Simulation summary

- ordered GaP0.8As0.2 [I-4]: GW (G0W0@PBE) calculated band gap 1.95 eV; vs experiment: GaP0.8As0.2 (alloy, F-43m): band gap 2.2 eV (300 K)
- C2SiTi [P3m1], +1% uniaxial deformation along [0001], cell otherwise fixed: PBEsol calculated band gap 1.04 eV
- N5Ti3V2 [R-3m], P = 10 GPa: AM05 calculated band gap 0.00 eV
- LiGaO2 [Pna21]: PBE0@PBE calculated band gap 5.58 eV; vs experiment: band gap 5.6 eV (powder, optical band gap)